AsF5 in I4/m by r2SCAN+D3(BJ) → V/N 12.6 Å³/atom [experimental value: AsF5 (P63/mmc): volume = 15.42 Å³/atom (diffraction)]
rock-salt PbSe by PET-MAD-S 1.6 (machine-learned potential) → V/N 29.6 Å³/atom [experimental value: volume = 28.67 Å³/atom (298 K, diffraction)]
ordered W0.75Mo0.25O3 in P4, tetragonal, +2% uniaxial strain parallel to [001] by SevenNet-0 (machine-learned potential) → V/N 14.5 Å³/atom
Al1 B1 N2 in P3m1, trigonal, 2 GPa by PET-OMat-S (machine-learned potential) → V/N 8.3 Å³/atom